Compound; Space group; Case; Functional; Result; experimental value
Ca₃SnTe₄; I4/mmm; -; r2SCAN+rVV10; bulk modulus B 43 GPa; -
YCoAl₂; Cmcm; elements: metals; DFT (r2SCAN); lowest energy change on exchanging the positions of two dissimilar atoms 1.11 eV; -
BiInO3; I4/m; -; DFT (r2SCAN); cell volume per atom 17 Å³ per atom; BiInO3 (Pna21): volume = 13.99 Å³/atom (diffraction)
ZnAlSbTe; Cc; -; r2SCAN+rVV10; calculated VBM–CBM gap 1.8 eV; -
Ca₂MnIn₂As₂Te₂; P6₃/mmc; -; r2SCAN+rVV10; formation energy per atom -1.0 eV atom⁻¹; -
In₄Al₄Se₃S₅; Cc; -; DFT (r2SCAN); "ρ 3.72 g/cc; decomposition energy ΔEd (compound minus competing phases) 60 meV per atom; crystal binding energy relative to isolated atoms 3.78 eV atom⁻¹"; -
KSnP; P6₃mc; -; r2SCAN+rVV10; calculated Eg (direct) 1.27 eV; -
Pt₃SnBi₂; P6₃/mmc; compare: mixture; RPBE; RPBE band gap 0.00 eV; -